DFT results

- 2H-BaMnO3 in P63/mmc: PET-OMat-S+D3(BJ) (machine-learned potential) (remark: not the ground state) mean atomic volume 14.1 A^3/atom; vs measured: volume = 13.54 Å³/atom (diffraction)
- tetragonal CoF2 in P42/mnm: PET-OMat-S (machine-learned potential) G_H 36.27 GPa, polycrystalline Young's modulus (Hill) 96.72 GPa, Poisson's ratio from the Hill-averaged bulk and shear moduli 0.334, polycrystalline longitudinal elastic wave velocity v_l 5.724 km s⁻¹, polycrystalline transverse sound velocity 2.861 km s⁻¹, Debye temperature from elastic constants 416.1 K; vs measured: shear modulus = 39.22 GPa (rutile, 298 K, Hill average from single-crystal elastic constants, resonance), Poisson's ratio = 0.347 (rutile, 298 K, Hill average from single-crystal elastic constants, ultrasonic pulse), longitudinal speed of sound = 5.438 km/s (rutile, 298 K, isotropic Hill average from single-crystal elastic constants, resonance), transverse speed of sound = 2.866 km/s (rutile, 298 K, isotropic Hill average from single-crystal elastic constants, ultrasonic pulse), Debye temperature = 428.1 K (rutile, 298 K, from elastic constants, from Hill average sound velocities at room temperature, resonance)
- trigonal TiO2 in P3121, +0.8% [1-100] uniaxial strain: HSEsol theoretical band gap 4.94 eV; vs measured: unstrained TiO2 (tetragonal): band gap = 3.1 eV
- NbSi2C3 in I-4m2: PET-OMat-S (machine-learned potential) ΔE_f 0.06 eV atom⁻¹
- monoclinic Ga3TeSe2 in Cm, ε_biax = -1.2% in the (001) plane: PBE+D3(BJ) electron effective mass 0.09 m0
- Ge2Sc2Te5 in P3m1: optB88-vdW DOS within ~0.4 eV of E_F 0.241 states/eV per atom
- rhombohedral ScIn2GaO6 in R3, +2% [1-100] uniaxial strain: HSE06 theoretical band gap 3.99 eV
- orthorhombic Mo2S3Se in Pmc21: GFN1-xTB (tight binding) (remark: doubtful: it relaxed to a cell whose proportions differ from the given one's by over 8%) total energy with respect to the Pmm2-ordered phase 0.101 meV atom⁻¹
- L12 TiPt3 in Pm-3m, +0.5% biaxial strain in the (110) plane: PBEsol (remark: doubtful: the k-mesh, or the interpolation on it, may be too coarse) DOS within ~0.2 eV of E_F 0.368 states/eV per atom
- orthorhombic ScTaSnAs in Pmmn: PBEsol ΔE_f -0.43 eV atom⁻¹
- tetragonal Sr2ZrTiO6 in P4/mmm: PBE theoretical band gap 2.32 eV
- InAuPdBi in F-43m, on the lattice of InAuPdSn: r2SCAN average nearest-neighbor distance 2.965 Å, average of the 8 shortest interatomic distances from the Bi site 2.965 Å